At the PW91 level, the (001) surface of clinopyroxene MgGeO3 [C2/c] (7.6 Å film) shows a computed electronic band gap of 1.87 eV. Measurements on bulk MgGeO3 (Pbca) find an optical gap of 5.68 eV (polycrystal, 295 K, diffuse reflectance).

At the SCAN level, Ba2ZrTiO6 [Fm-3m, No. 225] shows a computed electronic band gap of 2.92 eV. Measurements on Ba2ZrTiO6 (alloy, Pm-3m) find a band gap of 3.3 eV (diffuse reflectance).

At the HSEsol level, a (0001)-oriented film of ScCd3 (~10 Å thick, outermost Cd replaced by Ag) shows a computed electronic band gap of 0.00 eV.

At the PBE0@PBE level, the (100) surface of ZrO2 [P42/nmc] (3.6 Å film) shows a computed electronic band gap of 6.13 eV. In the lab, bulk ZrO2 (tetragonal, P42/nmc) shows a band gap of 5.8 eV.